Calculated properties

At the LDA level, Ti3VO8 [Cm, monoclinic] (remark: doubtful: it includes the strain energy of another functional's geometry) shows a ΔEf of -3.30 eV/atom.

At the PBEsol level, MnPtNi6 [Fm-3m] (+1.5% uniaxial strain along [001]) shows a magnetic moment per atom of 0.92 μB/atom.

At the LDA level, Au4C3 [R-3m, rhombohedral] shows a ΔEf of 1.65 eV/atom.

Experimentally, SiSe2 (Ibam) has a formation enthalpy of -180 kJ/mol (298 K, thermochemical tables). According to r2SCAN+D3(BJ), orthorhombic silicon diselenide has a ΔEf of -0.49 eV/atom.

When unstrained CoSbS (Pbca) is measured, the band gap is 0.69 eV (thermal gap from high-temperature resistivity, Arrhenius fit of resistivity). According to PBE0, CoSbS [P213] (-1% uniaxial strain along [001]) (remark: doubtful: the step to a band edge, which was taken from another method's bands, may not hold here) has a calculated smallest direct gap of 2.243 eV.

At the PBEsol level, wurtzite Si0.5Ge0.5 (biaxially strained by +1.2% in the (11-20) plane) shows an εzz (z normal to the (11-20) plane) of -0.516 %.

According to PBE, CaMg2Al2 [Cm, monoclinic] has a density of states within about 0.2 eV of the Fermi energy of 0.402 states/eV per atom.

At the MACE-MPA-0 (machine-learned potential) level, ordered Co2Ge0.5Si0.5 [P-6m2, hexagonal] (at 6 GPa) shows a volume of 11.0 Å³ per atom.

According to PBEsol, Al5GaN6 [P31m, trigonal] (uniaxial [0001] strain of -4.5%) has a mean transverse normal strain of 1.084 %.

According to MACE-MPA-0 (machine-learned potential), Mg2AsBr [R-3m, rhombohedral] has a ΔEf of -0.92 eV/atom.

At the MACE-MPA-0 (machine-learned potential) level, Zn2AgBiO4 [Pmc21, orthorhombic] shows a ΔEf of -0.96 eV/atom.

At the PBE level, BaCa4Si3 [P4/mmm, tetragonal] shows a ΔEf of -0.39 eV/atom.

According to PBE, Hf2ZrS6 [R-3] has an electron effective mass m* of 0.57 m_e.

According to PBEsol, Hf [Ibam] has a density of states within about 0.2 eV of the Fermi energy of 0.922 states/eV per atom and an energy with respect to the hexagonal close-packed structure of 41.23 meV/atom.

According to PBEsol, SrCaTiSnO6 [I-4, tetragonal] has an electron effective mass m* of 0.68 m_e.

As measured, Ni (Fm-3m) has a volume of 10.94 Å³/atom (293 K, diffraction). At the PBE level, fcc nickel shows a volume of 10.9 Å³ per atom.